crystal; symmetry; case; method; result; expt.
Ag2Al5Ni; Pmm2; +2.4% biaxial strain in the (001) plane, other dimensions held; PBEsol; "density of states within about 0.2 eV of the Fermi level 0.351 states/eV per atom; energy relative to the unstrained cell 11.03 meV/atom; mean in-plane stress, positive in tension 4.670 GPa"; -
B2 NbRu; -; -; LDA; "density of states within about 0.2 eV of the Fermi level 1.486 states/eV per atom; mean Fermi velocity 3.291 10⁵ m/s"; -
S2Se2TaW; -; nanosheet, +0.5% biaxial strain in its plane; PW91; density of states within about 0.2 eV of the Fermi level 0.450 states/eV per atom; -
CaCu5-type Co5La; P6/mmm; -1% uniaxial strain along [1-100]; PBEsol; "density of states within about 0.2 eV of the Fermi level 1.558 states/eV per atom; spin polarisation near the Fermi level -79.20 %; largest spin moment on one atom 1.488 μB; energy relative to the unstrained cell 0.393 meV/atom; uniaxial stress, positive in tension -0.996 GPa"; unstrained Co5La (P6/mmm): ordered moment = 1.76 μB (for Co, 293 K, time-of-flight neutron powder diffraction)